Simulation summary

Mo2S3Se (Pmm2), +3.6% biaxial strain in the (010) plane, other dimensions held by HSE06@PBE → calculated band-gap energy 0.73 eV; vs experiment: Mo2S3Se (alloy, P63/mmc): optical gap 1.79 eV (1 layer, photoluminescence)